Simulation summary

- C₄Si₃Ti (Amm2), uniaxial strain ∥ [010]: +1.5%: GLLB-SC computed band gap 2.58 eV
- Co₂HfSi₂ (I4/mmm), under biaxial strain of +3% in the (100) plane, other dimensions fixed: r2SCAN meta-GGA electronic density of states near the Fermi level (within about 0.2 eV) 0.456 states/eV per atom, direction-averaged Drude plasma frequency 4.298 eV, (ρλ)_avg over directions 13.45 10⁻¹⁶ Ω m², E_strained − E_unstrained 33.04 meV atom⁻¹, average in-plane stress (σxx + σyy)/2 (tensile > 0) 12.58 GPa
- HgPb₂S₅Sn₂ (Cm), (010) biaxial strain, ε = -0.75%: HSE06 hybrid DFT maximum distance from S to its first-shell neighbors 3.137 angstrom, (010) out-of-plane strain 0.488 %
- BaTiS3 (R-3c): r2SCAN meta-GGA formation energy from the elements -1.92 eV per atom
- S₅TeZn₆ (Cm), +2% axial strain along [010] at fixed cross-section: r2SCAN meta-GGA E_strained − E_unstrained 3.174 meV atom⁻¹, uniaxial stress (tension positive) 2.382 GPa
- Cd₃HgSTe₄Zn (Cm): Stillinger-Weber (force field) volume per atom 30.7 Å3/atom
- Pb3Hf2SnO9 (P3m1), on the lattice of Pb3Hf2TiO9: MS0 computed direct gap Eg,dir 3.328 eV
- C₂TiV₂ (R-3m): DFT (PBEsol) (remark: without LO-TO splitting) ω_max(Γ) 678 cm⁻¹
- CsBaCO3F (P-6m2): SCAN+rVV10 formation energy from the elements -2.66 eV per atom
- Fe₄Hf₃Ni₂Ti₃ (I4/mmm): HISS volume per atom 14.2 Å3/atom
- Co₄ScTi (F-43m): PET-OMat-S (machine-learned potential) bulk modulus B 124 GPa
- InSc₂Zn (Fm-3m): AM05 formation energy from the elements -0.42 eV per atom
- Al₃As₅GaTl (Imm2): DFT-LDA formation energy from the elements -0.32 eV per atom
- C49 titanium disilicide: PET-OMat-S (machine-learned potential) volume per atom 14.4 Å3/atom; vs experimental value: TiSi2 (Fddd): volume = 14.14 Å³/atom (diffraction)
- Cs3Rb3H3Br2Cl (Cm): r2SCAN meta-GGA electron band mass 0.50 m_e
- Li2CaSnTe2Se2 (Fmm2): TM volume per atom 25.4 Å3/atom
- S₃Se₂TeTi₃ (Cm): optB88-vdW volume per atom 22.0 Å3/atom
- Fr6S2IBr (P-6m2): MS-PBEl computed direct gap Eg,dir 2.015 eV
- ScAlCO (P63mc), +1.6% uniaxial strain along [1-100], other dimensions held: PET-MAD-S 1.6 (machine-learned potential) E_strained − E_unstrained 3.069 meV atom⁻¹, uniaxial stress (tension positive) 5.144 GPa
- MgBi2O6 (P-31m): r2SCAN+D3(BJ)-ATM (remark: doubtful) static dielectric constant ε0 12.5
- O₆PbSb₂Sn (R3): r2SCAN meta-GGA computed band gap 2.51 eV
- Co₃GeSr₂ (R-3m): MACE-MPA-0 (machine-learned potential) (remark: without LO-TO splitting) ω_max(Γ) 166 cm⁻¹
- Al₃PSb₂ (I-4m2): DFT (PBEsol) (remark: without LO-TO splitting) ω_max(Γ) 380 cm⁻¹
- GaLa₂Te (R-3m): HSE06 hybrid DFT (remark: doubtful: it includes the strain energy of another functional's geometry) formation energy from the elements -1.19 eV per atom
- Mo₂Si₄TaTi (Pmm2), uniaxial strain ∥ [010]: +1.5%: DFT-LDA electronic density of states near the Fermi level (within about 0.2 eV) 0.468 states/eV per atom
- SrPt5 (P6/mmm), -2.4% biaxial strain in the (10-10) plane: WC electronic density of states near the Fermi level (within about 0.2 eV) 0.583 states/eV per atom, E_strained − E_unstrained 22.62 meV atom⁻¹, average in-plane stress (σxx + σyy)/2 (tensile > 0) -8.377 GPa
- CuRbTe (P-6m2): TASK electron band mass 0.15 m_e
- TaNbTi (Imma), on the lattice of TaNbMn: DFT (PBEsol) electronic density of states near the Fermi level (within about 0.2 eV) 1.224 states/eV per atom
- CaMo₂O₄ (I4₁/amd), uniaxial strain ∥ [100]: +2.4%: r2SCAN meta-GGA magnetic moment 0.00 μB/atom
- Na2Cu2ZrTe4 (C2/m): r2SCAN meta-GGA volume per atom 25.8 Å3/atom
- Mg2Ge2PSb3 (C2): PET-OMAD-S (machine-learned potential) bulk modulus B 46 GPa
- barium trisulfide (Aea2): PBEsol+D3(BJ) volume per atom 25.9 Å3/atom; vs experimental value: BaS3 (P21212): volume = 24.16 Å³/atom (diffraction)